DFT results

trigonal MgCdSSe (P3m1, no. 156); HSE12; calculated bandgap energy 3.09 eV
rubidium magnesium silver telluride (RbMgAgTe2), slab cut parallel to the (100) plane, approximately 9 Å thick, with Se on the outermost Te sites; DFT-PBEsol; calculated bandgap energy 1.23 eV
monoclinic indium gallium aluminum phosphide (InGa2Al3P6) (C2, no. 5), (100) facet, film thickness 17.6 Å; r2SCAN+D4; calculated bandgap energy 1.49 eV
tetragonal Mg3Sc4Ru intermetallic (P4/mmm, no. 123), (110) facet, film thickness 6.8 Å; DFT-HSE06; calculated bandgap energy 0.00 eV
rhombohedral ordered In0.5Ga0.5P (R-3m, no. 166), (11-20) facet, film thickness 8.0 Å; DFT-HSE06; calculated bandgap energy 1.48 eV; vs experiment: In0.5Ga0.5P (phase not stated): band gap = 1.83 eV (p-type layer in tandem cell)
tetragonal titanium germanide (Ti3Ge2) (P4/mbm, no. 127), (100) facet, film thickness 10.1 Å; DFT-PBEsol; calculated bandgap energy 0.00 eV
cubic LuAlO3 (lutetium orthoaluminate) (Pm-3m, no. 221); DFT-PBEsol; calculated bandgap energy 3.02 eV
TaSn2 (P6222); DFT-r2SCAN; calculated bandgap energy 0.00 eV
double perovskite MgLa2RhO6, (010) facet, film thickness 8.4 Å; DFT-r2SCAN (remark: doubtful: the gap is so narrow that the bands may be crossed or inverted); calculated bandgap energy 0.13 eV
hexagonal titanium platinum germanide (Ti6PtGe2) (P-62m, no. 189), (10-10) facet, film thickness 18.6 Å; GAM; calculated bandgap energy 0.00 eV
PbCdSn2Se3S (Cm); DFT-HSE06; calculated bandgap energy 0.62 eV
monoclinic SrCaTa2N2O4 (Pm, no. 6); MN12-SX; calculated bandgap energy 2.65 eV; vs experiment: SrCaTa2N2O4 (alloy, I4/mcm): band gap = 2.35 eV (diffuse reflectance)
monoclinic indium gallium telluride (InGaTe3) (Cc, no. 9), (010) facet, film thickness 19.2 Å; DFT-PBEsol; calculated bandgap energy 0.87 eV
tetragonal Co4AgAl5 intermetallic (P4/mmm, no. 123), (110) facet, film thickness 4.0 Å; SG4; calculated bandgap energy 0.00 eV
Sn2Mo2S5Se3 (Cm), sheet, 1 layer; DFT (LDA); calculated bandgap energy 0.35 eV
orthorhombic Cd2OSe (Cmc21, no. 36), (100) facet, film thickness 7.5 Å; DFT-HSE06; calculated bandgap energy 2.17 eV
monoclinic barium gold germanide (Ba3Au2Ge4) (C2/m, no. 12), (110) facet, film thickness 8.3 Å; DFT-r2SCAN; calculated bandgap energy 0.00 eV
IrZn8, (100) film, about 8 Å thick ({110} on the underlying cubic axes), with Hg for the outermost Zn; DFT-HSE06; calculated bandgap energy 0.00 eV
tetragonal RuNi4Al5 intermetallic (P4/m, no. 83), (110) facet, film thickness 13.6 Å; DFT-HSE06; calculated bandgap energy 0.00 eV
monoclinic indium tantalum oxide (InTaO3) (C2/m, no. 12), (110) facet, film thickness 12.5 Å; HISS; calculated bandgap energy 2.50 eV
FeCoPtNi (I-4m2), (100) surface, 3.7 Å film; r2SCAN+rVV10; calculated bandgap energy 0.00 eV
tetragonal Sr2CuFeO3S (P4/nmm, no. 129); DFT-HSE06 (remark: doubtful: a reported test of magnetic order or of stability may not show what is said of it); calculated bandgap energy 1.43 eV
orthorhombic scandium palladium oxide (Sc3PdO) (Cmcm, no. 63), (110) facet, film thickness 9.5 Å; DFT-HSE06; calculated bandgap energy 0.00 eV
Ti6CoCu5 (Cmm2), (010) surface, 19.4 Å film; DFT-HSE06; calculated bandgap energy 0.00 eV